Computed values

| crystal | space group | system | method | mean atomic volume [Å³ per atom] | experiment |
|---|---|---|---|---|---|
| AlB2-type HfB2 | No. 191 | P = 10 GPa | DFT (LDA) | 9 | HfB2 (P6/mmm) at ambient pressure: volume = 9.90 Å³/atom (diffraction) |
| ZrV2C3 | No. 139 | - | PET-OMat-S (machine-learned potential) | 10 | - |
| KO | No. 194 | - | PET-OMAD-S (machine-learned potential) | 18 | KO (Cmce): volume = 19.10 Å³/atom (diffraction) |
| AlB2-type NbB2 | - | P = 8 GPa | DFT-PBEsol | 9 | - |
| IrCu | No. 123 | - | MACE-MPA-0 (machine-learned potential) | 13 | - |
| NaCl-type LiI | - | - | PBE+SOC | 27 | volume = 27.00 Å³/atom (diffraction) |
| C | Fd-3m | - | GFN1-xTB (tight binding) | 6 | volume = 5.67 Å³/atom (323 K, diffraction) |
| CuAl5 | P4/mmm | - | DFT-r2SCAN | 15 | - |